Benchmark for TbVO4 (I41/a)

Bulk modulus. Calculations give 159 GPa with r²SCAN. In the lab it is 163 GPa (powder, high-pressure XRD in neon).